Calculated properties

Within MACE-MPA-0 (machine-learned potential), NbO$_6$ScSr$_2$ [P4/mmm, no. 123] (remark: without LO-TO splitting) is found to have an ω$_{max}$(Γ) of 759 cm⁻¹.

Ni3SeO6 [R3] was studied in PBEsol (remark: not the ground state; without LO-TO splitting), where its ω$_{max}$(Γ) equals 552 cm⁻¹.

MoN [P63/mmc] (-1.6% biaxial strain in the (0001) plane) was studied in r2SCAN (remark: without LO-TO splitting), where its ω$_{max}$(Γ) equals 628 cm⁻¹.

L12 Ag$_3$Au (same cell size and shape as Ag$_3$In) was studied in PBEsol (remark: without LO-TO splitting), where its ω$_{max}$(Γ) equals 144 cm⁻¹.

Within MACE-MPA-0 (machine-learned potential), α′-Ag$_3$In (+3% strain along the [001] axis, no transverse cell relaxation) (remark: without LO-TO splitting) is found to have an ω$_{max}$(Γ) of 122 cm⁻¹.

Within MACE-MPA-0+D3(BJ) (machine-learned potential), GaInPSb [P3m1, no. 156] ((0001) in-plane biaxial strain of +2.4%) (remark: without LO-TO splitting) is found to have an ω$_{max}$(Γ) of 320 cm⁻¹.

GePt$_6$Si$_2$ [P-62m, no. 189] was studied in PET-OMat-S (machine-learned potential) (remark: without LO-TO splitting), where its ω$_{max}$(Γ) equals 372 cm⁻¹.

InAlTe2 [R-3m] was studied in PBE (remark: without LO-TO splitting), where its ω$_{max}$(Γ) equals 258 cm⁻¹.

CdSSeZn [Pmm2, no. 25] was studied in Stillinger-Weber (force field) (remark: without LO-TO splitting), where its ω$_{max}$(Γ) equals 430 cm⁻¹.

O$_4$Sn$_3$Zn [I4mm, no. 107] was studied in r2SCAN+D3(BJ) (remark: without LO-TO splitting), where its ω$_{max}$(Γ) equals 589 cm⁻¹.

FeSi [P213] (on the lattice of OsSi) was studied in PBEsol (remark: without LO-TO splitting), where its ω$_{max}$(Γ) equals 333 cm⁻¹. In experiments on unstrained FeSi (cubic B20, P213), the highest zone-centre phonon is 454 cm⁻¹ (single crystal, 4 K, far-infrared reflectivity).

H$_2$KLiSe$_2$ [P-4m2, no. 115] was studied in MACE-MPA-0 (machine-learned potential) (remark: without LO-TO splitting), where its ω$_{max}$(Γ) equals 2248 cm⁻¹.

wurtzite GeSi [P6$_3$mc, no. 186] ((10-10) in-plane biaxial strain of +0.8%) was studied in PBE (remark: without LO-TO splitting), where its ω$_{max}$(Γ) equals 393 cm⁻¹. Experiment gives Si0.5Ge0.5 (diamond-type random alloy, Fd-3m) a highest zone-centre phonon of 490 cm⁻¹ (film, 300 K, Raman scattering).

Within PET-OMat-S (machine-learned potential), a sheet of CdF2 (+3.2% uniaxial strain along a shortest lattice vector) (remark: without LO-TO splitting) is found to have an ω$_{max}$(Γ) of 296 cm⁻¹.

YNbO4 [P-4m2] was studied in PBEsol (remark: without LO-TO splitting), where its ω$_{max}$(Γ) equals 648 cm⁻¹. In experiments on YNbO4 (M fergusonite (monoclinic), C2/c), the highest zone-centre phonon is 815 cm⁻¹ (powder, Raman-active modes only, Raman spectroscopy).

Within PBE, ZrAl [P4/mmm] (remark: without LO-TO splitting) is found to have an ω$_{max}$(Γ) of 276 cm⁻¹.

Within SevenNet-l3i5 (machine-learned potential), AlCu [P-6m2, no. 187] ((0001) in-plane biaxial strain of +1.6%) (remark: without LO-TO splitting) is found to have an ω$_{max}$(Γ) of 300 cm⁻¹.

Within PET-OMat-S (machine-learned potential), CoMn$_3$Si$_4$ [R3, no. 146] (remark: without LO-TO splitting) is found to have an ω$_{max}$(Γ) of 459 cm⁻¹.

Within PBE, beta′-AgZn (remark: without LO-TO splitting) is found to have an ω$_{max}$(Γ) of 145 cm⁻¹.

CuPt-ordered In2PAs [R3m] (+2% biaxial strain in the (0001) plane, other dimensions held) was studied in GFN1-xTB (tight binding) (remark: without LO-TO splitting), where its ω$_{max}$(Γ) equals 308 cm⁻¹.

GeO$_8$Si$_2$Zr [Pm, no. 6] was studied in rigid-ion Morse (force field) (remark: without LO-TO splitting), where its ω$_{max}$(Γ) equals 990 cm⁻¹.

zinc blende gallium monoarsenide was studied in GFN1-xTB (tight binding) (remark: without LO-TO splitting), where its ω$_{max}$(Γ) equals 213 cm⁻¹. When it is measured, the highest zone-centre phonon is 267.5 cm⁻¹ (zone-centre TO phonon).

rock salt zinc monoxide [Fm-3m, no. 225] ((001) in-plane biaxial strain of -1%) was studied in LDA (remark: without LO-TO splitting), where its ω$_{max}$(Γ) equals 280 cm⁻¹. Experimentally, ZnO (P63mc) has a highest zone-centre phonon of 552 cm⁻¹ (the silent B1 mode, at 10 K, by inelastic neutron scattering, on a single crystal).

Within PET-OMat-S (machine-learned potential), CdMgNi$_4$O$_8$ [I-4m2, no. 119] (remark: without LO-TO splitting) is found to have an ω$_{max}$(Γ) of 663 cm⁻¹.

Within PBE, KAlHf2O6 [Fm-3m] (remark: without LO-TO splitting) is found to have an ω$_{max}$(Γ) of 849 cm⁻¹.

Within PBEsol, CoMn$_2$ [Fmmm, no. 69] (remark: without LO-TO splitting) is found to have an ω$_{max}$(Γ) of 276 cm⁻¹.

C$_5$Si$_4$Sn [P3m1, no. 156] was studied in PET-MAD-S 1.6 (machine-learned potential) (remark: without LO-TO splitting), where its ω$_{max}$(Γ) equals 935 cm⁻¹.

A 2D form of Cl$_2$YZr (+2.4% equibiaxial in-plane strain) was studied in r2SCAN (remark: without LO-TO splitting), where its ω$_{max}$(Γ) equals 291 cm⁻¹.

Within rev-vdW-DF2, SnMoS2Se2 [P-6m2] (+1% biaxial strain in the (0001) plane) (remark: without LO-TO splitting) is found to have an ω$_{max}$(Γ) of 346 cm⁻¹.

Within PBEsol, Ag$_2$BrCl [P3m1, no. 156] (remark: without LO-TO splitting) is found to have an ω$_{max}$(Γ) of 190 cm⁻¹.

Within PBEsol, InAlPAs [R3m] (remark: without LO-TO splitting) is found to have an ω$_{max}$(Γ) of 413 cm⁻¹.

tritin tetranitride [I-43d, no. 220] was studied in PBE (remark: without LO-TO splitting), where its ω$_{max}$(Γ) equals 649 cm⁻¹.